Simulation summary

At the DFT-PBEsol level, CaCeCoO4 (Aem2) shows a largest on-site spin moment of 0.594 μ_B.
At the rSCAN level, a 2D slab of CuF2 (fixed AgF2 cell) shows a largest on-site spin moment of 0.755 μ_B.
According to DFT-PBEsol, NaFeSn2O6 (C2/c) (+1.6% biaxial strain in the (001) plane) (remark: not the ground state) has a largest on-site spin moment of 3.979 μ_B, an E_strain of 1.724 meV atom⁻¹ and an average in-plane normal stress (+ tensile, − compressive) of 1.409 GPa.
According to HSE03, a 2D slab of Cr2F3Cl3 (uniaxial strain εyy = +2.4%, y in-plane and ⊥ shortest lattice vector) has a largest on-site spin moment of 2.915 μ_B.
According to DFT-PBEsol, spinel Mn2ZnO4 (uniaxially strained by +1.2% along [001]) (remark: not the ground state) has a largest on-site spin moment of 3.616 μ_B, an E_strain of 0.463 meV atom⁻¹ and a σ_uniaxial (tensile > 0) of 1.337 GPa.
At the DFT (r2SCAN) level, NbFeMg2O6 (P2_1/m, No. 11) shows a largest on-site spin moment of 4.110 μ_B.
According to revTPSS, SnMn3 (P6_3/mmc, No. 194) (moments aligned ferromagnetically) has a largest on-site spin moment of 1.722 μ_B. In experiments on SnMn3 (P63/mmc), the ordered moment is 3 μB (for Mn, by neutron diffraction).
At the PBE+U level, cubic NiRbF3 shows a largest on-site spin moment of 1.858 μ_B.
According to DFT (r2SCAN), Hf2TiVO8 (Cm) (-2.25% uniaxial strain along [001]) has a largest on-site spin moment of 1.011 μ_B, an E_strain of 4.239 meV atom⁻¹ and a σ_uniaxial (tensile > 0) of -4.390 GPa.
At the DFT-PBE level, Ni17La2B3 (R-3m, No. 166) shows a largest on-site spin moment of 0.000 μ_B.
According to DFT (r2SCAN), FeCu2OF5 (P3_1, No. 144) has a largest on-site spin moment of 4.130 μ_B.
At the DFT-PBE level, ZrCrAgS4 (P2/m, No. 10) shows a largest on-site spin moment of 3.107 μ_B.